rVV10 run on tetragonal PbSnH₄ (space group No. 129) finished: lowest zone-center optical phonon frequency (negative if imaginary) = -749.4 cm-1
PBE run on monoclinic Sb₄N₃F₃ (space group No. 12) (remark: doubtful: the gap is so narrow that the bands may be inverted) finished: harmonic mean of the directional hole effective masses = 0.417 m₀
PBEsol run on orthorhombic Nb₄Hf₄CN₇ (space group No. 38), at 5 GPa finished: a-axis length = 4.433 Å, lattice parameter b = 8.848 Å, lattice constant c = 8.862 Å, crystal density = 11.42 g/cc, average nearest-neighbor distance = 2.179 Å, ⟨d⟩ from the Nb site to its 6 NNs = 2.220 Å
PBE run on rhombohedral In₄NPSb₂ (space group No. 160) finished: volume per atom = 29 A^3/atom
LAK run on cubic RuSi₂ (space group No. 225) finished: DOS within ~0.2 eV of E_F = 0.696 states/eV per atom, average Fermi velocity = 6.050 10⁵ m/s
RPBE run on rhombohedral CsRbBr₂ (space group No. 166) finished: volume per atom = 52 A^3/atom
PBE run on ZrHfSe4 (space group P-3m1) finished: calculated minimum direct band gap = 1.029 eV
PBEsol run on MgAl (space group R-3m), -3% uniaxial strain along [1-100] finished: lowest zone-center optical phonon frequency (negative if imaginary) = 150.7 cm-1
SCC-DFTB (tight binding) run on 2H-elemental silver, relaxed from hcp finished: volume per atom = 19 A^3/atom; vs expt.: volume = 17.81 Å³/atom (diffraction)
LDA run on cubic Ni₃Au (space group No. 221) finished: lowest zone-center optical phonon frequency (negative if imaginary) = 143.4 cm-1
PBEsol run on Cd2Zn3S3Te2 (space group R3m), +1% biaxial strain in the (11-20) plane finished: lattice constant c = 51.60 Å, crystal density = 5.127 g/cc, average nearest-neighbor distance = 2.443 Å, shortest Cd–X distance (X in the first shell) = 2.507 Å, first-shell Cd bond distance (max.) = 2.809 Å, lattice strain perpendicular to the (11-20) planes = -0.984 %
AM05 run on tetragonal SrMg₂N₂ (space group No. 99), -1% [100] uniaxial strain finished: harmonic mean of the directional hole effective masses = 1.128 m₀, strain energy = 0.812 meV/atom, axial stress under uniaxial loading (tensile positive) = -1.698 GPa
PBEsol run on trigonal V₂CN (space group No. 164), -2% [0001] uniaxial strain finished: calculated energy gap = 0.0 eV
optB88-vdW run on trigonal ZrMo₂ReS₈ (space group No. 156), -2.4% equibiaxial strain in (0001) finished: DOS within ~0.4 eV of E_F = 0.319 states/eV per atom
MACE-MPA-0 (machine-learned potential) run on rhombohedral YLuSbBi (space group No. 160) finished: C44 = 45.02 GPa, Poisson's ratio (Voigt–Reuss–Hill average) = 0.261, speed of sound (longitudinal, polycrystalline) = 3.474 km s⁻¹, v_t (polycrystal) = 1.976 km s⁻¹, θ_D^el = 210.4 K
r²SCAN run on hexagonal La₅Bi₃ (space group No. 193) finished: crystal density = 7.940 g/cc, average nearest-neighbor distance = 3.307 Å, a-axis length = 9.728 Å, lattice constant c = 6.745 Å, ⟨d⟩ from the Bi site to its 11 NNs = 3.573 Å